First-principles data

Compound & Space group & Case & Theory & Calculated electronic band gap [eV] & experiment \\
\hline
MgO & Fm-3m, cubic & -1.2% equibiaxial strain in (111) & WC & 4.76 & unstrained MgO (magnesia, Fm-3m): band gap = 7.8 eV \\
MgZnO2 & P-6m2, hexagonal & +1% equibiaxial strain in (0001) & GW (G0W0 from PBE) & 2.94 & MgZnO2 (alloy, P63mc): band gap = 4.5 eV (film) \\
cubic perovskite CsCdBr3 & Pm-3m, cubic & - & HSE06@PBE & 1.89 & CsCdBr3 (P63/mmc): optical gap = 4.1 eV (experimental value quoted from earlier work) \\
SnAl2C2 & P-3m1, trigonal & - & DFT-r2SCAN & 0.00 & - \\
rock-salt CaS & Fm-3m, cubic & - & DFT (LDA) & 2.11 & band gap = 4.41 eV \\
sphalerite ZnSe & - & under 1 GPa & mBJ & 2.92 & ZnSe (F-43m): band gap = 2.7 eV (p-type) \\
rutile-type SiO2 & - & - & B3LYP & 7.96 & optical gap = 8.75 eV (single crystal, 290 K, optical absorption threshold) \\
AlP & F-43m & on the lattice of AlAs & HSE06@PBE & 2.48 & unstrained AlP (zincblende, F-43m): band gap = 2.45 eV (298 K, indirect) \\
B1 PbTe & - & +0.5% equibiaxial strain in (001) & PBEsol0 & 1.54 & unstrained PbTe (Fm-3m): band gap = 0.3 eV (approximate) \\
In3AlSb4 & P-43m, cubic & - & DFT (LDA) & 0.15 & - \\
half-Heusler HfNiSn & - & (001) in-plane biaxial strain of +3.6%, no out-of-plane cell relaxation & TASK & 0.41 & HfNiSn (half-Heusler, F-43m): band gap = 0.22 eV (approximate, undoped) \\
CdZnS2 & P-4m2, tetragonal & -1.2% equibiaxial strain in (001) & HSE06@PBE & 2.52 & - \\
BN & F-43m & - & PBE+rVV10L & 4.40 & band gap = 6.4 eV (zincblende, 300 K, indirect) \\
GaAl2P2Sb & I-4m2, tetragonal & in the unit cell of GaAl2P2As & PBEsol+D3(BJ) & 0.69 & - \\
BaAlGeH & P3m1, trigonal & -1% equibiaxial strain in (0001) & DFT-PBE & 0.75 & - \\
Al4PN3 & R3m, rhombohedral & - & PBE+D3 & 0.00 & - \\
zinc-blende ZnO & - & - & rSCAN & 1.15 & band gap = 3.27 eV (zinc blende) \\
rock-salt SrSe & Fm-3m & - & DFT (LDA) & 2.16 & band gap = 3.81 eV (NaCl type, single crystal, 2 K, indirect, X conduction band to Gamma valence band) \\
TiHfCN & P4/mmm, tetragonal & - & DFT-PBE & 0.00 & - \\
TiSiC2 & P3m1, trigonal & - & DFT-HSE06 & 1.73 & - \\
3C-SiC & F-43m & +2% uniaxial strain along [110], other dimensions held & GW (G0W0 from PBE) & 2.08 & unstrained SiC (cubic, F-43m): band gap = 2.39 eV (300 K) \\
wurtzite CdTe & P63mc, hexagonal & - & MS2 & 1.05 & CdTe (wurtzite, P63mc): band gap = 1.53 eV (nanostructure, micro-photoluminescence) \\
TiWAlC & P63mc, hexagonal & in the unit cell of TiWRuC & DFT-PBEsol & 0.00 & - \\
Cu2O & Pn-3m, cubic & under 20 GPa & DFT (LDA) & 0.68 & Cu2O (Pn-3m) at ambient pressure: band gap = 2.1 eV (298 K) \\